First-principles data

tetragonal platinum cadmium phosphide Pt5CdP in P4/mmm, tetragonal; GGA-PBEsol; room-temperature resistivity 15.0 uOhm cm
rhombohedral scandium titanium nitride ScTiN2 in R-3m, rhombohedral; GGA-PBEsol; room-temperature resistivity 13.3 uOhm cm
orthorhombic La-Sn-Bi compound LaSnBi in Cmcm, orthorhombic; GGA-PBEsol; room-temperature resistivity 19.4 uOhm cm
SnP in I4mm; GGA-PBEsol; room-temperature resistivity 7.6 uOhm cm
tetragonal thorium tin arsenide ThSnAs in P4/nmm, tetragonal; r²SCAN; room-temperature resistivity 32.1 uOhm cm
orthorhombic Cu-Al-Sn compound Cu6AlSn in Pmm2, orthorhombic; r²SCAN; room-temperature resistivity 5.6 uOhm cm
hexagonal Nb2BeBP in P-6m2, hexagonal; r²SCAN; room-temperature resistivity 29.8 uOhm cm
ScZr2N3 in I4/mmm; GGA-PBEsol; room-temperature resistivity 11.9 uOhm cm
orthorhombic sodium barium oxide NaBa2O in Cmme, orthorhombic; GGA-PBEsol; room-temperature resistivity 29.4 uOhm cm
MAX-phase V2GeC; GGA-PBEsol; room-temperature resistivity 22.8 uOhm cm [observed: resistivity = 21 μΩ cm (295 K)]
rhombohedral scandium hafnium phosphide ScHfP2 in R-3m, rhombohedral; r²SCAN; room-temperature resistivity 17.1 uOhm cm
trigonal YAuSiH in P-3m1, trigonal; r²SCAN; room-temperature resistivity 37.7 uOhm cm
cubic radium niobium oxide RaNbO3 in Pm-3m, cubic; r²SCAN; room-temperature resistivity 11.9 uOhm cm
C54 titanium disilicide in Fddd, orthorhombic; GGA-PBEsol; room-temperature resistivity 10.8 uOhm cm [observed: resistivity = 15 μΩ cm (C54, approximate)]
cubic K-Hg-Bi compound KHgBi in F-43m, cubic; GGA-PBEsol; room-temperature resistivity 56.5 uOhm cm
Ni2CuAgSn4 in P-3m1; GGA-PBEsol; room-temperature resistivity 8.5 uOhm cm
BaPdBi in P-6m2; r²SCAN; room-temperature resistivity 44.7 uOhm cm
hexagonal Re-Os compound Re3Os in P63/mmc, hexagonal; r²SCAN; room-temperature resistivity 15.3 uOhm cm
cubic Li-Ir-Pt-Al compound LiIrPtAl in F-43m, cubic; GGA-PBEsol; room-temperature resistivity 2.4 uOhm cm
HfAg in P4/nmm; r²SCAN; room-temperature resistivity 16.9 uOhm cm
tetragonal Sc-Pt-Ga compound ScPtGa5 in P4/mmm, tetragonal; GGA-PBEsol; room-temperature resistivity 19.8 uOhm cm
rhombohedral Sc2B3H in R-3m, rhombohedral; GGA-PBEsol; room-temperature resistivity 12.2 uOhm cm
cubic Ti-Cu-Zn compound TiCu2Zn in Fm-3m, cubic; r²SCAN; room-temperature resistivity 16.6 uOhm cm
rhombohedral titanium tungsten carbide TiW2C3 in R3m, rhombohedral; GGA-PBEsol; room-temperature resistivity 29.9 uOhm cm